Computed values

Formula & Symmetry & System & Theory & Result & measured \\
\hline
Na2ScBiSb & No. 129 & - & DFT-PBE & density of states within about 0.2 eV of the Fermi level 0.771 states/eV per atom & - \\
LuSi2TaO8 & No. 119 & - & r2SCAN+D3(BJ)-ATM & electron effective mass 2.01 electron masses & - \\
LiCrF5 & No. 14 & - & PBE+U & largest spin moment on one atom 2.010 μB & - \\
InS & No. 12 & biaxially strained by -1% in the (001) plane & rev-vdW-DF2 & electron effective mass 0.29 electron masses & unstrained InS (orthorhombic, Pnnm): electron mass 0.4 m_e \\
wurtzite GaN & - & biaxially strained by +0.75% in the (0001) plane & r2SCAN+D3(BJ)-ATM & calculated band gap 2.3 eV & unstrained GaN (wurtzite, P63mc): band gap 3.51 eV (2 K) \\
Nb2VN3 & No. 187 & external pressure of 4 GPa & PET-OMAD-S (machine-learned potential) & volume 10 Å³ per atom & - \\
TaMoSe4 & P-6m2 & - & DFT (r2SCAN) & density of states within about 0.2 eV of the Fermi level 0.411 states/eV per atom & - \\
yuanjiangite (AuSn) & - & (11-20) plane strained biaxially by -4.5%, remaining dimensions unchanged & WC & density of states within about 0.2 eV of the Fermi level 0.311 states/eV per atom; mean Fermi velocity 11.29 10⁵ m/s; energy relative to the unstrained cell 70.34 meV/atom; mean in-plane stress, positive in tension -12.60 GPa & - \\
4H-ZnS & No. 186 & biaxially strained by +1.5% in the (0001) plane & DFT (r2SCAN) & hole mass (harmonic mean over directions) 0.446 m_e & unstrained ZnS (phase not stated): hole mass 0.57 m_e (weighted average) \\
fcc Cu & - & - & SevenNet-0 (machine-learned potential) & longitudinal speed of sound in a polycrystal 4.649 km/s; transverse speed of sound in a polycrystal 2.056 km/s; elastic Debye temperature 303.6 K & longitudinal speed of sound 4700 m/s, or 4.7 km/s (mean value), transverse speed of sound 2325 m/s (298 K, annealed), Debye temperature 315 K (3-layer polytype, calorimetric, Debye curve matched to heat capacity at half of 3R) \\
SiO2 & No. 182 & (0001) plane strained biaxially by +2.4%, remaining dimensions unchanged & HSE06@PBE & calculated band gap 7.2 eV & unstrained SiO2 (hexagonal, P3121): band gap 8.9 eV (direct) \\
SnSb2S2Te2 & - & sheet, +1% biaxial strain in its plane & DFT-PBE & lowest optical phonon at the zone centre (negative if imaginary) 25.81 cm⁻¹ & - \\